samarium chromite (SmCrO<sub>3</sub>) (Pnma); DFT (LDA) (remark: in its own antiferromagnetic order; 4f moments left out); magnetic moment: 0.00 μ_B/atom
hematite (ferric oxide); HSEsol (remark: in its own antiferromagnetic order); magnetic moment: 0.00 μ_B/atom; vs experimental value: saturation moment per atom 0.002 μB (α (hematite), in a saturating field, along perpendicular to [111], weak ferromagnetic moment of canted antiferromagnet)
spinel zinc thiochromite; BEEF-vdW; magnetic moment: 0.86 μ_B/atom; vs experimental value: saturation moment per atom 0.8571 μB (single crystal, in a saturating field, 1.5 K, pulsed-field magnetisation)
FeGe2 (I4/mcm); BLYP (remark: in its own antiferromagnetic order); magnetic moment: 0.00 μ_B/atom
nickel orthotellurate (Ni<sub>3</sub>TeO<sub>6</sub>) (R3); PBE+D3 (remark: D3 may have made this false); magnetic moment: 0.20 μ_B/atom
spherocobaltite (cobalt carbonate); r2SCAN+rVV10 (remark: in its own antiferromagnetic order); magnetic moment: 0.00 μ_B/atom
CsCl-type IrZr; HSE06+D3; magnetic moment: 0.20 μ_B/atom
thiospinel CuRh<sub>2</sub>S<sub>4</sub>; r2SCAN+rVV10; magnetic moment: 0.00 μ_B/atom
hcp holmium; BLYP (remark: 4f moments left out); magnetic moment: 0.00 μ_B/atom; vs experimental value: saturation moment per atom 10.3 μB
Ir<sub>3</sub>La (R-3m); rVV10; magnetic moment: 0.00 μ_B/atom
heazlewoodite (nickel subsulfide); r2SCAN+D4; magnetic moment: 0.00 μ_B/atom
chromium aluminum carbide MAX phase; DFT-r2SCAN (remark: in its own antiferromagnetic order); magnetic moment: 0.00 μ_B/atom
filled skutterudite Fe<sub>4</sub>LaSb<sub>12</sub>; r2SCAN0 (remark: in its own antiferromagnetic order); magnetic moment: 0.00 μ_B/atom
rock-salt EuS (Fm-3m); HSE06+D3; magnetic moment: 3.50 μ_B/atom; vs experimental value: saturation moment per atom 3.44 μB (NaCl type, 0 K)
A15 Nb<sub>3</sub>Pb; optB88-vdW; magnetic moment: 0.00 μ_B/atom
GdAs (Fm-3m); r2SCAN+rVV10 (remark: in its own antiferromagnetic order); magnetic moment: 0.00 μ_B/atom
trichromium silicide (Cr<sub>3</sub>Si) (Pm-3n); vdW-DF3-opt2; magnetic moment: 0.00 μ_B/atom
TmFeO3 (Pnma); r2SCAN+U (remark: in its own antiferromagnetic order; 4f moments left out); magnetic moment: 0.00 μ_B/atom
C15 HfV2 (Fd-3m); PBE+D3; magnetic moment: 0.00 μ_B/atom
ferrous metasilicate orthopyroxene; PBE+U (remark: in its own antiferromagnetic order); magnetic moment: 0.00 μ_B/atom
A15 V3Ga (Pm-3n); SCAN (remark: in its own antiferromagnetic order); magnetic moment: 0.00 μ_B/atom
Heusler Co2FeGe (Fm-3m); DFT (LDA); magnetic moment: 1.25 μ_B/atom; vs experimental value: saturation moment per atom 1.48 μB (Heusler)
potassium ferrite (KFeO<sub>2</sub>) (Pbca); r2SCANh (remark: in its own antiferromagnetic order); magnetic moment: 0.00 μ_B/atom
1T-titanium ditelluride; rev-vdW-DF2; magnetic moment: 0.00 μ_B/atom